DFT results

Q: What does GFN1-xTB (tight binding) give for Nb2Pt2S6TeSe (Cm) (remark: doubtful: it relaxed to a cell whose proportions differ from the given one's by over 8%)?
A: The mean atomic volume is 16.8 Å3/atom.

Task: estimate the BLYP result for CdZnGe2O6 (C2/c).
Answer: mean atomic volume 14.2 Å3/atom

Q: What does r²SCAN give for Sc5AuCu4 (P4/mmm)?
A: The mean atomic volume is 17.5 Å3/atom.

Task: estimate the SevenNet-l3i5 (machine-learned potential) result for NbMo2Al12 (Cm).
Answer: mean atomic volume 16.4 Å3/atom

Task: estimate the PBEsol result for Fe2AlB2 (P4/mbm).
Answer: mean atomic volume 8.7 Å3/atom
In the lab, Fe2AlB2 (Cmmm) shows a volume of 9.28 Å³/atom (diffraction).

Q: What does SG4 give for LiMgCl2Br (P21/m)?
A: The mean atomic volume is 22.2 Å3/atom.

Q: What does MACE-MPA-0+D3(BJ) (machine-learned potential) give for CdPbTa2O7 (Imma)?
A: The mean atomic volume is 13.6 Å3/atom.

Q: What does PET-OMAD-S (machine-learned potential) give for Ir2Rh (Immm)?
A: The mean atomic volume is 13.8 Å3/atom.

Task: estimate the PBEsol result for ordered RuAl0.5Ga1.5 (C2).
Answer: mean atomic volume 13.9 Å3/atom

Task: estimate the r²SCAN result for L12 Co3Pd.
Answer: mean atomic volume 12.0 Å3/atom

Task: estimate the r²SCAN result for Ca3Au9Sn2 (C2/m).
Answer: mean atomic volume 21.8 Å3/atom

Task: estimate the PET-OMat-S (machine-learned potential) result for RuNi8 (I4/mmm).
Answer: mean atomic volume 11.2 Å3/atom